Computed values

tetragonal GeSi₃ (P-4m2) by SevenNet-l3i5 (machine-learned potential) → incompressibility 86 GPa
trigonal B₆NP₂As₃ (P3m1) by PET-OMat-S (machine-learned potential) → cell volume per atom 12.0 Å³ per atom
cubic W₃Ni (Pm-3m) by DFT-r2SCAN → N(E) within ~0.2 eV of EF 0.751 states/eV per atom
V6Zn2CSe (P4/mmm) by MACE-MPA-0 (machine-learned potential) → formation energy 0.26 eV atom⁻¹
ZrSnSe4, sheet, on the lattice of ZrSnS4 by DFT-HSE06 → computed electronic band gap 0.00 eV
tetragonal Ga₂AsBi (P-4m2) by DFT-PBEsol → cell volume per atom 27.0 Å³ per atom
rhombohedral Ge₂Bi₂Te₅ (R3m) by AM05 (remark: doubtful: it includes the strain energy of another functional's geometry) → formation energy -0.15 eV atom⁻¹; vs lab value: Ge2Bi2Te5 (P-3m1): formation enthalpy -210 kJ/mol (powder, 298 K, EMF of concentration cells)
rhombohedral Bi₂O₂Te (R3m), external pressure of 4 GPa by optB88-vdW → cell volume per atom 21.0 Å³ per atom
NiAs-type FeTe, +0.5% [0001] uniaxial strain by MACE-MPA-0 (machine-learned potential) → energy difference ΔE with respect to the unstrained lattice 0.150 meV atom⁻¹, σ_uniaxial (tensile > 0) 0.513 GPa
rock-salt KCl (Fm-3m) by DFT (LDA) → computed minimum direct energy gap 4.616 eV; vs lab value: band gap 8.5 eV (NaCl structure, approximate value)
L10 CoPt (P4/mmm) by MEAM (force field) → cell volume per atom 13.5 Å³ per atom; vs lab value: volume 13.34 Å³/atom (diffraction)
tetragonal SrPbO₂ (P4/mmm) by DFT-PBE → mh* (harmonic average over directions) 0.120 m_e, Hill shear modulus 48.65 GPa, Young's modulus E in the Hill approximation 123.1 GPa, elastic tensor component C11 150.4 GPa, elastic tensor component C12 61.45 GPa
trigonal In₃PAsSb (P3m1) by DFT-PBE → a-axis lattice constant 4.426 Å, unit-cell edge length c 10.88 Å, crystallographic density Dx 5.149 g/cc, avg. NN distance rNN 2.662 Å
hexagonal ZrS (P6₃/mmc) by DFT (LDA) (remark: without LO-TO splitting) → maximum zone-center phonon frequency (no LO-TO splitting) 350 1/cm
cubic Li₂CdPd (Fm-3m), in the Li₂CdPb lattice by PET-OMat-S (machine-learned potential) → frequency of the lowest Γ-point optical mode (negative values denote imaginary frequencies) -28.81 1/cm
trigonal Cd₂Zn₂S₃Te (P3m1) by MACE-MPA-0 (machine-learned potential) → Hill shear modulus 15.80 GPa, Young's modulus E in the Hill approximation 42.57 GPa, elastic tensor component C11 64.80 GPa, elastic tensor component C12 33.81 GPa, elastic tensor component C13 33.01 GPa, elastic tensor component C33 94.18 GPa